DFT results

| Compound | Space group | Case | measured | Theory | Remark | Result |
|---|---|---|---|---|---|---|
| MgCdZn2O4 | Cm | Fe substituting for Zn (site 2 of 2), 1 in 8 | - | PBE | doubtful: the moment doesn't fit the electron count, so bands are partly filled on this k-mesh | calculated largest gap near E_F 0.474 eV; calculated energy gap between occupied and unoccupied states 0.000 eV |
| SnPbSTe | #8 | (010)-oriented surface, 4.4 Å film | - | PET-MAD-S 1.6 (machine-learned potential) | - | E_surf 0.17 J m-2 |
| CaMgO4 | #14 | (001)-oriented surface, 7.7 Å film | - | PBEsol | - | E_surf 0.70 J m-2 |
| RuNi | #123 | (101)-oriented surface, 4.2 Å film | - | PBE | - | mean nearest-neighbour (NN) spacing 2.477 Å; film thickness t from the outermost nuclear positions 2.092 Å; minimum atomic pair distance r_min 2.418 Å |
| Sc4Se2Te3S | - | free-standing 2D crystal | - | PBEsol | - | mean nearest-neighbour (NN) spacing 2.720 Å; z_max − z_min of the atomic positions 6.617 Å; lattice constant a 3.907 Å; lattice parameter b 6.799 Å; average distance from Te to its 3 nearest neighbors 2.839 Å; average distance from S to its 3 nearest neighbors 2.779 Å |
| Nb4AsP3 | Pmm2 | neutral P vacancy (site 3 of 3), 32-atom cell | - | r2SCAN | - | average outward breathing displacement of the defect's nearest neighbours 0.021 Å; maximum atomic displacement in the host lattice 0.060 Å |
| θ-Al2O3 | - | (001)-oriented surface, 5.5 Å film | Al2O3 (phase not stated): mean surface energy = 0.905 J/m² (face) | PBE | - | E_surf 0.93 J m-2 |
| ordered TiSi0.5Ge0.5 | #47 | neutral Si monovacancy, 32-atom cell | - | PBEsol | - | average outward breathing displacement of the defect's nearest neighbours -0.019 Å; maximum atomic displacement in the host lattice 0.097 Å |
| Sc4AlInN6 | #12 | - | - | PBEsol | - | V/N 11.0 Å^3/atom |
| ordered Ga0.25Sc0.75N | #47 | substitutional O on the N site (site 1 of 3), 12.5% O | - | PBEsol | - | lattice constant a 3.118 Å; lattice parameter b 4.445 Å; lattice parameter c 6.201 Å; mean distance between the dopant and its 6 nearest neighbours 2.249 Å; volumetric strain based on volume per atom -0.604 % |
| ordered CdS0.5Se0.5 | #166 | neutral S-on-Se antisite, 28-atom cell | - | PBEsol | - | average outward breathing displacement of the defect's nearest neighbours -0.071 Å; maximum atomic displacement in the host lattice 0.072 Å |
| ordered Zr0.5Ti0.5Cu | #123 | - | - | MACE-MPA-0 (machine-learned potential) | - | second-order elastic constant C44 50.57 GPa; Poisson's ratio ν_H in the Hill approximation 0.380 |
| matlockite-type BaFI | P4/nmm | (100) surface, 11.5 Å film | - | HSE06@PBE | - | electron affinity χ 1.25 eV |
| InAlPAs | #25 | substitutional Se on the P site, 1 in 8 | - | PBEsol | - | lattice constant a 4.079 Å; lattice parameter b 4.098 Å; lattice parameter c 5.815 Å; mean distance between the dopant and its 4 nearest neighbours 2.639 Å; volumetric strain based on volume per atom 1.337 % |
| NbWSe2Te2 | P-6m2 | P substituting for Se, 1 in 8 | - | r2SCAN | doubtful: it includes the strain energy of another functional's geometry | substitution energy E_sub 1.10 eV |
| MgInAl10 | #12 | - | - | PBE | - | mean density of states in a window of roughly ±0.4 eV centred on E_F 0.388 states/eV per atom; mixing enthalpy with respect to C2/m InAl5 and C2/m MgAl5 -5.113 meV per atom |
| SrBi3 | Pm-3m | (111) surface, 8.6 Å film | - | PBEsol | - | mean density of states in a window of roughly ±0.2 eV centred on E_F 0.615 states/eV per atom |
| Cu2TlS2 | I4/mmm | - | a = 3.777, c = 13.379 Å (diffraction) | PBEsol | - | lattice constant a 3.700 Å; lattice parameter c 13.37 Å; volumetric mass density 7.178 g/cm³; mean nearest-neighbour (NN) spacing 2.508 Å; minimum atomic pair distance r_min 2.320 Å |
| spodumene (LiAlSi2O6) | - | - | formation enthalpy = -3046 kJ/mol (α-spodumene, 298 K) | PBE | - | enthalpy of formation -2.79 eV/atom |
| LaAgOS | #129 | (100)-oriented surface, 4.0 Å film | - | PBE+D3(BJ) | - | calculated band-gap energy 1.45 eV |
| FeB | #62 | (001)-oriented surface, 5.9 Å film | - | PBEsol | - | mean density of states in a window of roughly ±0.2 eV centred on E_F 0.606 states/eV per atom; spin polarization near the Fermi level -51.17 %; maximum site-projected spin moment 1.906 Bohr magnetons |
| β-Si3N4 | #176 | neutral N monovacancy (site 1 of 2), 28-atom cell, Si-rich | - | MACE-MPA-0 (machine-learned potential) | - | defect formation energy 2.53 eV |
| cubic TaC | - | (001)-oriented surface, 4.5 Å film | TaC (phase not stated): mean surface energy = 1.29 J/m² (1373 K) | RPBE | - | E_surf 1.52 J m-2 |
| W6Mo | C2/m | (110) surface, 8.6 Å film | - | PET-OMat-S (machine-learned potential) | - | E_surf 3.39 J m-2 |
| NbWS4 | #8 | - | - | PBE | - | mean density of states in a window of roughly ±0.2 eV centred on E_F 0.447 states/eV per atom |
| WMoS2Se2 | P3m1 | neutral Mo vacancy (next to 3 S and 3 Se), 36-atom cell, from the pure elements | - | PBE+D3(BJ) | - | defect formation energy 5.75 eV |
| CsCl-type LiHg | - | neutral Li-on-Hg antisite, 32-atom cell | - | LDA | - | mean density of states in a window of roughly ±0.4 eV centred on E_F 0.321 states/eV per atom |
| MgCd2S2Se | #156 | (11-20)-oriented surface, 4.2 Å film | - | PBEsol+D3 | doubtful: it includes the strain energy of another functional's geometry | E_surf 0.57 J m-2 |
| chalcopyrite CdGeAs2 | - | (110)-oriented surface, 4.2 Å film | - | HSE06+D3(BJ) | - | ionization potential 5.73 eV |
| δ3-MoN | - | substitutional Sb on the Mo site (site 2 of 2), 1 in 16 | - | PET-OMat-S (machine-learned potential) | - | substitution energy E_sub 5.26 eV |
| C54 TiSi2 | - | (100)-oriented surface, 7.2 Å film | TiSi2 (Fddd): work function = 4 eV | LDA | - | work function φ 4.14 eV |
| MoO3 | #191 | - | - | PET-OMAD-S (machine-learned potential) | - | highest Γ-point phonon frequency of the simulation cell 907.8 cm-1 |